First-principles data

## Y2GaAlN4 [Imma, no. 74], ordering with Imma symmetry, 62% of pairs unlike
DFT-LDA results
atomic volume: 11.6 Å^3/atom

## GeSb2Se4 [I-4m2]
PW91 results
atomic volume: 27.3 Å^3/atom

## Li6GeWS8 [P-42m, no. 111]
RPBE results
atomic volume: 29.5 Å^3/atom

## HfSiO4 [R-3m, no. 166]
SevenNet-l3i5+D3(BJ) (machine-learned potential) results
atomic volume: 22.4 Å^3/atom
lab value: HfSiO4 (I41/amd): volume = 10.73 Å³/atom (diffraction)

## MgAg2SiTe4 [I-4, no. 82]
SevenNet-0 (machine-learned potential) results
atomic volume: 32.1 Å^3/atom

## HfSiC2 [P-4m2, no. 115]
DFT-LDA results
atomic volume: 12.7 Å^3/atom

## ordered Sn0.5Ge0.5O2 [Cmmm, no. 65], +1% biaxial strain parallel to (001)
GGA-PBE results
atomic volume: 11.3 Å^3/atom

## SiMo4Ge7 [Pm], +0.5% biaxial strain in the (001) plane
PET-OMAD-S (machine-learned potential) results
atomic volume: 15.4 Å^3/atom

## K2NaBiF6 [P4/mmm], at 3 GPa
GGA-PBEsol results
atomic volume: 17.4 Å^3/atom

## Ta2W2Mo [I4mm, no. 107], +1% biaxial strain parallel to (001)
GGA-PBE results
atomic volume: 17.0 Å^3/atom

## W3MnCo4P4 [Pm]
GGA-PBEsol results
atomic volume: 11.6 Å^3/atom

## Ti2CrMoAl12 [P4/mmm, no. 123], uniaxial strain ε = +2.25% along [100]
MACE-MPA-0 (machine-learned potential) results
atomic volume: 15.1 Å^3/atom